crystal  symmetry  case  theory  remark  result  experiment
CsCu3S2  P-3m1, no. 164  -  WC  -  calculated maximum gap around the Fermi energy 1.736 eV; calculated gap between the highest occupied and lowest unoccupied levels 1.736 eV  -
Ca2CrNbO6  P21/c, no. 14  neutral Nb-on-Ca antisite (NbCa), supercell of 40 atoms  HISS  not the ground state  calculated maximum gap around the Fermi energy 2.192 eV; calculated gap between the highest occupied and lowest unoccupied levels 1.750 eV; net spin magnetization integrated over the cell 13 Bohr magnetons; maximum local spin moment 2.596 Bohr magnetons  -
3R-indium monoselenide  -  Fe substitutional on Se (FeSe) (site 1 of 2), on 1 of 14 sublattice sites  DD-PBE0  doubtful  calculated maximum gap around the Fermi energy 1.100 eV; calculated gap between the highest occupied and lowest unoccupied levels 1.100 eV  undoped InSe (R3m): band gap 1.35 eV (at an unstated temperature, from exciton peaks in transmission)
Ba2Sc2O5  Pbam, no. 55  P substitutional on O (PO) (site 2 of 3), on 1 of 20 sublattice sites  HSE06  -  calculated maximum gap around the Fermi energy 1.988 eV; calculated gap between the highest occupied and lowest unoccupied levels 1.988 eV; net spin magnetization integrated over the cell 1 Bohr magnetons; maximum local spin moment 0.511 Bohr magnetons  -
B3 magnesium selenide  -  S substitutional on Se (SSe), on 1 of 27 sublattice sites  evGW0@r2SCAN  -  calculated maximum gap around the Fermi energy 4.385 eV; calculated gap between the highest occupied and lowest unoccupied levels 4.385 eV  undoped MgSe (zinc blende, F-43m): band gap 4.05 eV (300 K)
Cs2RbK2CuSb2  R-3m, no. 166  -  HSE06  -  calculated maximum gap around the Fermi energy 1.654 eV; calculated gap between the highest occupied and lowest unoccupied levels 1.654 eV  -
SbAsTe3  Pnma, no. 62  Si substitutional on As (SiAs), on 1 of 8 sublattice sites  r2SCAN+rVV10  -  calculated maximum gap around the Fermi energy 0.215 eV; calculated gap between the highest occupied and lowest unoccupied levels 0.000 eV  -
Na2PbMnBr6  R3, no. 146  neutral Br-site vacancy (VBr) (site 1 of 2), supercell of 30 atoms  DD-PBE0  -  calculated maximum gap around the Fermi energy 2.273 eV; calculated gap between the highest occupied and lowest unoccupied levels 1.881 eV; net spin magnetization integrated over the cell 14 Bohr magnetons; maximum local spin moment 4.655 Bohr magnetons  -
MgCd6ZnS8  P-42m, no. 111  neutral Mg-on-Cd antisite (MgCd) (site 1 of 3), supercell of 32 atoms  HSE06  -  calculated maximum gap around the Fermi energy 2.612 eV; calculated gap between the highest occupied and lowest unoccupied levels 2.612 eV  -
InGaAl4P6  P3m1, no. 156  neutral Al-site vacancy (VAl) (site 2 of 4), supercell of 36 atoms  HSE06  -  calculated maximum gap around the Fermi energy 0.982 eV; calculated gap between the highest occupied and lowest unoccupied levels 0.093 eV; net spin magnetization integrated over the cell 3 Bohr magnetons; maximum local spin moment 0.408 Bohr magnetons  -
Ga3Al3N5P  Cm, no. 8  neutral Al-on-Ga antisite (AlGa) (site 1 of 3), supercell of 36 atoms  r2SCAN+SOC  -  calculated maximum gap around the Fermi energy 0.337 eV; calculated gap between the highest occupied and lowest unoccupied levels 0.337 eV  -
Sc4N2Se3  C2/m, no. 12  -  PBEsol  -  calculated maximum gap around the Fermi energy 1.180 eV; calculated gap between the highest occupied and lowest unoccupied levels 1.180 eV  -
Ga3AlSe4  P63mc, no. 186  neutral Se-site vacancy (VSe) (site 4 of 4), supercell of 48 atoms  HSE06+D3(BJ)  -  calculated maximum gap around the Fermi energy 0.995 eV; calculated gap between the highest occupied and lowest unoccupied levels 0.995 eV  -
BeV2O6  C2, no. 5  N substitutional on O (N_O) (site 3 of 3), 2.78% N-doped  PBEsol  doubtful: the cell isn't fully relaxed  calculated maximum gap around the Fermi energy 1.434 eV; calculated gap between the highest occupied and lowest unoccupied levels 0.819 eV  -
Zn2PN3  Cmc21  -  DD-RSH-CAM  -  calculated maximum gap around the Fermi energy 4.877 eV; calculated gap between the highest occupied and lowest unoccupied levels 4.877 eV  band gap 4.2 eV (powder, N K-edge X-ray emission and absorption spectroscopy)
Bi3SbS3Te3  Cm, no. 8  neutral Te-on-S antisite (TeS) (next to 3 Bi and 3 Sb), supercell of 30 atoms  r2SCAN+D3(BJ)  -  calculated maximum gap around the Fermi energy 0.806 eV; calculated gap between the highest occupied and lowest unoccupied levels 0.806 eV  -
YAgZrS4  Imma, no. 74  -  LDA  -  calculated maximum gap around the Fermi energy 0.467 eV; calculated gap between the highest occupied and lowest unoccupied levels 0.467 eV  -
Cd2ZnSe3  P31m, no. 157  As substitutional on Se (AsSe) (next to 3 Cd and 1 Zn), on 1 of 18 sublattice sites  DSH  -  calculated maximum gap around the Fermi energy 0.984 eV; net spin magnetization integrated over the cell 1 Bohr magnetons; maximum local spin moment 0.275 Bohr magnetons  undoped Cd2ZnSe3 (alloy, P63mc): band gap 1.99 eV (295 K, photoluminescence)
NiGaAlO4  Imma, no. 74  -  r²SCAN  not the ground state  calculated maximum gap around the Fermi energy 2.204 eV; calculated gap between the highest occupied and lowest unoccupied levels 2.204 eV  -
Cs2PdI2Br4  I4/mmm, no. 139  -  r²SCAN  -  calculated maximum gap around the Fermi energy 0.855 eV; calculated gap between the highest occupied and lowest unoccupied levels 0.855 eV  -
RbKFe2Se4  C2  Ni substituting for Fe (site 2 of 2), 1 in 8  TPSSh  -  calculated maximum gap around the Fermi energy 1.070 eV; calculated gap between the highest occupied and lowest unoccupied levels 1.070 eV; net spin magnetization integrated over the cell 2 Bohr magnetons; maximum local spin moment 3.441 Bohr magnetons  -
Na2PdH4  I4/mmm  Fe substituting for Pd, 1 in 4  r²SCAN  doubtful  calculated maximum gap around the Fermi energy 0.825 eV; calculated gap between the highest occupied and lowest unoccupied levels 0.825 eV  -
SrCa2PbTe4  P2/m, no. 10  neutral Sr interstitial (Sr_i), supercell of 32 atoms  PBEsol  -  calculated maximum gap around the Fermi energy 0.634 eV; calculated gap between the highest occupied and lowest unoccupied levels 0.634 eV  -
K2YSbTe4  P2/m, no. 10  I substitutional on Te (ITe) (next to 2 Sb and 1 Y), on 1 of 16 sublattice sites  HSE06  -  calculated maximum gap around the Fermi energy 1.466 eV; calculated gap between the highest occupied and lowest unoccupied levels 0.000 eV  -